Crystal, Symmetry, System, Functional, Remark, Result, measured
CsPrS2, R-3m, -, HSE06 hybrid DFT, 4f levels left out, theoretical minimum direct band gap 3.42 eV; theoretical Eg (with SOC) 2.99 eV, -
Li2HgBi, I4/mmm, (101) surface, r²SCAN+rVV10, -, surface energy 0.6 J m⁻², -
O4 Ti2 V1, "Fdd2, no. 43", -, r²SCAN+U, -, enthalpy of formation -2.8 eV atom⁻¹, -
Al1 Ga1 P2, "P-4m2, no. 115", -, r2SCAN meta-GGA, -, absorption length at 30.4 nm (TDDFT) 127.2 nm; absorption length at 58.4 nm (TDDFT) 44.1 nm; TDDFT reflectance at 30.4 nm 0.14 %; TDDFT reflectance at 58.4 nm 5.5 %, -
HfAs2 (hafnium diarsenide), "Pnma, no. 62", -, linear response in r²SCAN, -, λe-ph 0.15, -
Se3 Sn1(110), "P21/m, no. 11", -, r²SCAN+rVV10, perhaps lowered by a distortion, surface energy 0.3 J m⁻², -
PaPt2Al, P63/mmc, -, r2SCAN meta-GGA, -, G 60 GPa; tensile modulus 162 GPa, -
Nd2O2S (neodymium oxysulphide), "P-3m1, no. 164", -, HSE06 hybrid DFT, -, enthalpy of formation -3.2 eV atom⁻¹, "formation enthalpy = -1734 kJ/mol, or -3.594 eV/atom (powder, average of compiled experimental values)"
Y2HfN2, R-3m, -, DFT (PBEsol), -, incompressibility 123 GPa, -
K2NaInAs2, Ibam, -, "r²SCAN+rVV10 with the gap of HSE06, with independent particles", -, largest principal static electronic refractive index n(0) 2.79; oscillator energy in the single-oscillator model of refractive index dispersion 3.6 eV, -
Cu4CdZnSn2S8, P-42m, -, HSE06 with independent particles, -, independent-particle optical dielectric constant from the HSE06 band structure 6.65; α_HSE06(248 nm) 46.33 per μm, -
B2 Hf1 O6 Pb1, "R-3, no. 148", -, "r²SCAN, harmonic", -, lowest zone-center optical phonon frequency from r2SCAN (imaginary modes shown as negative) 71 cm-1; r2SCAN maximum zone-center phonon frequency without the nonanalytic correction 1250 cm-1; lowest wavenumber of the cell-doubling phonons calculated with r2SCAN (negative if imaginary) 38 cm-1; r2SCAN most negative phonon frequency (0 if no imaginary modes) 0 cm-1; highest phonon frequency calculated with r2SCAN 1373 cm-1; average phonon frequency (r2SCAN) 489 cm-1, -